| formula | space group | case | functional | remark | result | measured |
|---|---|---|---|---|---|---|
| CaAl2O(BO3)2 | R-3c | - | r2SCAN | - | average volume per atom 13.1 Å3/atom | - |
| EuP2N4 | Ama2 | - | PBE | - | net spin moment 1.00 μB/atom | - |
| SrCuSeF | P4/nmm | - | HSEsol | - | computed energy band gap 2.49 eV | SrCuSeF (P4/nmm): band gap = 2.8 eV (film, UV-vis-NIR optical transmission) |
| manganese(III) oxide hydroxide | Cm | - | r2SCAN+U | - | net spin moment 0.00 μB/atom | - |
| KZnAs | P-6m2 | - | HSE06 | - | computed energy band gap 1.06 eV | - |
| barite-type europous sulfate | - | - | r2SCAN | the magnetic order is undecided | maximum local magnetic moment 6.80 Bohr magnetons; saturation magnetic polarisation J_s 1.06 T; energy by which FM order is favored over the best competing order 0.0 meV per magnetic atom | - |
| Fe7O9 | C2/m | - | r2SCAN+U | - | net spin moment 0.00 μB/atom | - |
| CsCuAu2S2 | Cmcm | - | r2SCAN | - | electronic contribution to the dielectric constant from r2SCAN 5.46 | - |
| copper indium selenide | P3m1 | - | r2SCAN | - | average volume per atom 22.3 Å3/atom | CuInSe2 (I-42d): volume = 24.24 Å³/atom (diffraction) |
| Na2GeSe3 | C2/m | - | HSE06 | - | computed energy band gap 2.87 eV | Na2GeSe3 (P21/c): band gap = 2.6 eV (absorption edge in optical transmission) |
| TaRuB | Pmma | - | PBE | - | shear modulus 148 GPa; Young's modulus 379 GPa | - |
| caesium tetrachlorogallate | I4_1/a | - | r2SCAN+rVV10 | - | average volume per atom 32.9 Å3/atom | CsGaCl4 (Pnma): volume = 32.73 Å³/atom (diffraction) |
| B2O3 | P63/mcm | no spin | r2SCAN+rVV10 | - | D_calc 1.75 g/cm^3; E_coh 6.74 eV atom⁻¹ | B2O3 (amorphous): density = 1.84 g/cm³ (commercial glass, from specific gravity); B2O3 (phase not stated): cohesive energy = 6.18 eV per atom |
| hexagonal potassium lithium sulphate | - | - | PBE | - | formation enthalpy -1.90 eV atom⁻¹ | - |
| LaScIr4 | F-43m | - | r2SCAN | - | average volume per atom 17.9 Å3/atom | - |
| Ca2CoTaO6 | P2_1/m | - | r2SCAN+U | - | maximum local magnetic moment 2.98 Bohr magnetons; saturation magnetic polarisation J_s 0.00 T; energy by which FM order is favored over the best competing order -143 meV per magnetic atom | - |
| GdYFe2O6 | Pmc21 | - | r2SCAN+U | - | D_calc 6.54 g/cm^3 | - |
| La2YO4F | R-3m | - | HSE06 | - | computed energy band gap 5.22 eV | - |
| ScFeGe | P-62m | - | PET-OMat, quasi-harmonic to first order, on a structure that the potential relaxed and DFT didn't | - | orientationally averaged coefficient of linear thermal expansion α at 300 K from a machine-learned interatomic potential 10.0 10⁻⁶/K; average coefficient of linear thermal expansion between 300 and 1000 K from a machine-learned interatomic potential 10.6 10⁻⁶/K; Grüneisen parameter γ at 300 K (MLIP) 1.24; thermal pressure coefficient at 300 K from a machine-learning potential 2.98 MPa/K; α_a(300 K) from a machine-learned interatomic potential 9.7 10⁻⁶/K; b-axis CTE at 300 K (ML potential) 9.7 10⁻⁶/K | - |
| Cd3Mn2O5 | C2/m | transition: Néel | r2SCAN+U fit to orders | - | paramagnetic Curie temperature θ_p by total-energy mapping of magnetic orders -79 K | - |
| Co3Al4 | R-3m | - | r2SCAN | - | D_calc 5.32 g/cm^3; E_coh 4.47 eV atom⁻¹; density of states at the Fermi level 0.664 per eV per atom | - |
| InAsO3 | R3m | - | r2SCAN | - | computed energy band gap 3.40 eV | - |
| Pd8B | P-3m1 | - | r2SCAN | - | net spin moment 0.00 μB/atom | - |
| titanium(IV) oxide | Pnma | - | r2SCANh | - | computed lowest direct bandgap 4.71 eV; D_calc 2.72 g/cm^3; E_hull (compound itself excluded from the hull) 69 meV/atom | TiO2 (anatase, I41/amd): smallest direct gap = 3.5 eV; TiO2 (rutile, P42/mnm): density = 4260 kg/m³ (298 K) |